First-principles data

With PBEsol, we obtain for wolframite-type ScTaO4 ((001)-plane biaxial strain: -4.5%) a lattice constant a of 4.582 Å, a lattice constant b of 5.415 Å, a lattice constant c of 5.287 Å, a density of 7.347 g/cm³, a mean distance to the nearest neighbour of 1.935 Å and a shortest distance from Sc to its first shell of neighbours of 2.036 Å. With PBEsol, we obtain for SrTiO3 [#99] ((001)-plane biaxial strain: +1.6%) an energy relative to the unstrained cell of 6.684 meV/atom and a mean in-plane stress, positive in tension of 5.560 GPa. Calculations on Co3Pd2Si10 [#12] with r²SCAN yield a volume of 13.7 Å³/atom. Calculations on cubic BaCl2 [Fm-3m] (+1.5% uniaxial strain along [001], other dimensions held) with r²SCAN yield a hole mass (harmonic mean over directions) of 1.275 m_e. Calculations on ordered Ta0.5Nb0.5N [#8] with B3LYP yield a calculated band gap of 1.47 eV. Calculations on In6Se5S [#8] with HSE06@PBE yield a calculated band gap of 0.93 eV. With PBEsol, we obtain for ordered Sr0.5Ca0.5SnO3 [#123] a volume of 13.2 Å³/atom. With PET-MAD-S 1.6+D3(BJ) (machine-learned potential), we obtain for Na2ZrMoO6 [#146] a shear modulus (Hill average) of 57.85 GPa, a Young's modulus (Hill average) of 150.3 GPa, an elastic constant C11 of 221.8 GPa, an elastic constant C12 of 90.02 GPa, an elastic constant C13 of 79.68 GPa and an elastic constant C33 of 186.6 GPa. Calculations on Mg2PCl [#160] ((0001)-plane biaxial strain: -2.4%) with PBE (remark: without LO-TO splitting) yield a highest zone-center phonon of 426 cm-1. Calculations on InAlO3 [#167] with PBE+D3(BJ) (remark: doubtful: it includes the strain energy of another functional's geometry) yield a formation energy of -2.30 eV/atom. Calculations on Cu2MgSiSe4 [#164] with r²SCAN (remark: doubtful: it includes the strain energy of another functional's geometry) yield a formation energy of -0.27 eV/atom. With PBE, we obtain for PbHg6S7 [R3m] a formation energy of -0.15 eV/atom. Calculations on Cd3S2Se [P3m1] (-2% biaxial strain in the (0001) plane) with PBE yield a volume of 26.7 Å³/atom. With PET-MAD-S 1.6 (machine-learned potential), we obtain for Ti4CN3 [Pm-3m] (at 10 GPa) a volume of 9.4 Å³/atom. Calculations on Li3FeO3 [#62] with PBE+U yield a magnetic moment of 0.00 μB/atom. With PET-OMat-S (machine-learned potential), we obtain for RbGeI3 [#11] a volume of 46.1 Å³/atom. Measurements on RbGeI3 (Pm-3m) find a volume of 43.07 Å³/atom (diffraction). With LDA, we obtain for BiScO3 [#156] a formation energy of -2.52 eV/atom. With PBE, we obtain for ZnSiO3 [#72] (+2.4% axial strain along [001] at fixed cross-section) (remark: doubtful) an energy relative to the unstrained cell of 7.010 meV/atom. Calculations on NaCl-type YS (4.5 GPa) with WC yield a density of states within about 0.2 eV of the Fermi level of 0.419 states/eV per atom and a mean Fermi velocity of 9.368 10⁵ m/s. With PET-OMat-S (machine-learned potential), we obtain for HfZrCo6B [#99] a volume of 12.0 Å³/atom. With PBE+U, we obtain for ordered PbZr0.5Ti0.5O3 [#38] a calculated smallest direct gap of 2.330 eV. Calculations on ordered Mg0.5Zn0.5Te0.25Se0.75 [#160] with PET-OMat-S (machine-learned potential) yield a lowest optical phonon at the zone centre (negative if imaginary) of 34.44 cm⁻¹. Calculations on ordered Mg0.6Zn0.4Se [#71] with MACE-MPA-0 (machine-learned potential) yield a volume of 20.2 Å³/atom. With PET-OMat-S (machine-learned potential), we obtain for Ti2P2As3Br3 [Cm] (remark: doubtful: it includes the strain energy of another functional's geometry) a formation energy of -0.45 eV/atom. With rSCAN, we obtain for ordered PdGe0.5Si0.5 [#26] (+3.6% shear deformation between [001] and [100]) a density of states within about 0.2 eV of the Fermi level of 0.271 states/eV per atom. Calculations on LaAgOS [#119] (with the lattice vectors of ErAgOS) with PBE yield a mean distance to the nearest neighbour of 2.499 Å and a mean distance from the La site to its first shell of neighbours of 2.610 Å. Calculations on MnFePt6 [#123] with PBE yield a formation energy of -0.28 eV/atom. Calculations on TiSiO4 [#65] with LDA yield a lowest optical phonon at the zone centre (negative if imaginary) of 107.3 cm⁻¹. With PET-OMat-S (machine-learned potential), we obtain for HfNiGeSi [#6] a volume of 15.7 Å³/atom. With PBE, we obtain for GeTiO4 [#65] (with the lattice vectors of GeSiO4) a hole mass (harmonic mean over directions) of 1.498 m_e. Calculations on NaLiAl2O4 [Pc] (+2% biaxial strain in the (100) plane) with PBE yield a lattice constant a of 5.034 Å, a lattice constant b of 6.945 Å, a lattice constant c of 5.513 Å, a density of 2.548 g/cm³, a mean distance to the nearest neighbour of 1.860 Å and a shortest distance from Al to its first shell of neighbours of 1.751 Å. With PBEsol, we obtain for AuNiSe2 [#38] (4.5 GPa) a lattice constant a of 16.76 Å, a lattice constant b of 3.678 Å, a lattice constant c of 7.569 Å, a density of 8.831 g/cm³, a mean distance to the nearest neighbour of 2.357 Å and a shortest distance from Se to its first shell of neighbours of 2.296 Å.